First-principles data

Q: What does EAM (force field) give for trigonal Ta4CuAl3 (P3m1, #156)?
A: The mean atomic volume is 16.8 Å^3/atom.

In the lab, unstrained Mg (P63/mmc) shows a volume of 23.24 Å³/atom (diffraction).
Q: What does WC give for hcp magnesium (P63/mmc, #194) (uniaxial strain ∥ [11-20]: -2.4%)?
A: The mean atomic volume is 22.3 Å^3/atom.

Task: estimate the PET-OMat-S (machine-learned potential) result for stannite copper cadmium tin sulfide (I-42m, #121).
Answer: mean atomic volume 21.7 Å^3/atom

Task: estimate the LAK result for tetragonal Pd2PtSn (P4/mmm, #123) ((001) plane strained biaxially by -4.5%).
Answer: mean atomic volume 16.4 Å^3/atom